Computed values

[r2SCAN] V13Re2 in P-1, (-211) surface: vacuum work function = 4.76 eV
[r2SCAN+rVV10] Nb2PdSe6 in C2/m: incompressibility = 41 GPa
[HSE06] Ca5VO6 in C2/m, No. 12, temperature: 300: relative contribution of four-phonon processes to the scattering of heat-carrying modes at 300 K, from the Boltzmann transport equation with HSE06 = 7.5 %, Λ50 at 300 K (phonon BTE, HSE06) = 41.0 nm
[HSE06] ordered Ga0.25Al0.75N in Pmn2_1, No. 31: cell volume per atom = 10.6 Å³ per atom
[r2SCAN] Ni3PtSi4 in P2_1/m, No. 11: room-temperature resistivity = 16.6 micro-ohm cm
[r2SCAN] Sc2NS in P6_3/mmc, No. 194: phonon-limited resistivity at 300 K along the most conductive direction (r2SCAN, with any spin-orbit correction) = 18.97 micro-ohm cm
[r2SCAN] Ti4CuN2 in Cmcm, No. 63, (130)-oriented surface: surface energy = 1.94 J/m²
[the Boltzmann equation for a metal (on r2SCAN's electron-phonon coupling, with PBEsol's spin-orbit correction)] rock-salt tantalum carbide in Fm-3m, No. 225: conduction-electron mean free path at 300 K calculated with r2SCAN plus any correction for spin-orbit interaction = 3.6 nm, phonon-limited electrical resistivity at 300 K = 19.83 micro-ohm cm, r2SCAN resistivity of a square wire of width 8 nm at 300 K, including any spin-orbit correction = 24.4 micro-ohm cm, electron Drude lifetime τD at T = 300 K from r2SCAN, with spin–orbit correction if any = 3.5 fs, ratio of worst-direction to best-direction resistivity in r2SCAN, after any SOC correction = 1.00, phonon-limited resistivity at 300 K along the most conductive direction (r2SCAN, with any spin-orbit correction) = 19.83 micro-ohm cm [measured: resistivity 25 μΩ cm (295 K, handbook value)]